Calculated properties

According to DFT-r2SCAN, tetragonal HfSiO4 [P-42_1m] has a V/N of 10.0 Å3/atom. Experimentally, HfSiO4 (I41/amd) has a volume of 10.73 Å³/atom (diffraction).